Computed values

orthorhombic ZnSrSiS₄ (Ama2, no. 40) was studied in HSE06, where its volume equals 23.3 Å³ per atom.
Within r²SCAN, tetragonal Cu₃Pt₄Si (I4/mmm, no. 139) is found to have a volume of 13.4 Å³ per atom.
Within r²SCAN, orthorhombic Hf₄SiN₂ (Cmcm, no. 63) is found to have a volume of 14.7 Å³ per atom.
Within r²SCAN, triclinic Al₂₄NiB₇N₃₂ (P1, no. 1) is found to have a volume of 9.7 Å³ per atom.
Within r²SCAN, tetragonal Zn₄Rh₂Pr (P4₂/mnm, no. 136) is found to have a volume of 16.8 Å³ per atom.
tetragonal Ir₂Hf (I4₁/amd, no. 141) was studied in PBEsol, where its volume equals 15.7 Å³ per atom.
trigonal WTi₂ (P-3m1, no. 164) was studied in r²SCAN, where its volume equals 16.3 Å³ per atom.
Within r²SCAN, Ce6PuO12 (R-3) is found to have a volume of 15.5 Å³ per atom.
Within r2SCANh, PbCu7In8S16 (I-4) is found to have a volume of 22.3 Å³ per atom.
Experiment gives KBaPS4 (Pnma) a volume of 28.05 Å³/atom (diffraction). KBaPS4 (Pnma) was studied in r²SCAN, where its volume equals 28.4 Å³ per atom.
triclinic Nb₃K₂F₉ (P-1, no. 2) was studied in r²SCAN, where its volume equals 16.4 Å³ per atom.
Experimentally, MgMoN2 (P63/mmc) has a volume of 9.68 Å³/atom (298 K, diffraction). Within r²SCAN, MgMoN2 (P63/mmc) is found to have a volume of 9.6 Å³ per atom.
Within r²SCAN, monoclinic PbMnO₃ (lead manganite) (C2/c, no. 15) is found to have a volume of 11.7 Å³ per atom.
Within r2SCAN0, trigonal BaTa₂O₆ (barium metatantalate) (P-31m, no. 162) is found to have a volume of 15.5 Å³ per atom.
CsNaTiO3 (Cmcm) was studied in HSE06, where its volume equals 15.9 Å³ per atom.
Within r²SCAN, GaGeO3 (P-31m) is found to have a volume of 12.4 Å³ per atom.